formula  symmetry  theory  mean atomic volume [Å3/atom]  lab value
Gd$_{5}$Ni$_{3}$  No. 193  DFT (PBE)  23.2  -
Sr2Zn2SnN4  R-3m  r2SCAN+rVV10  13.7  -
NaAlSe$_{2}$  No. 140  r2SCANh  23.1  NaAlSe2 (C2/c): volume 24.88 Å³/atom (diffraction)
La$_{3}$Sn$_{5}$  No. 63  DFT (r2SCAN)  29.4  -
tetragonal Heusler Rh$_{2}$FeSn  -  DFT (PBE)  15.2  -
KAgBi2Te4  R-3m  r2SCAN+rVV10  32.6  -
Cs$_{12}$Cr$_{5}$O$_{16}$F$_{7}$  No. 146  r2SCAN+U  23.2  -
double perovskite yttrium nickel manganite  -  DFT (r2SCAN)  10.8  -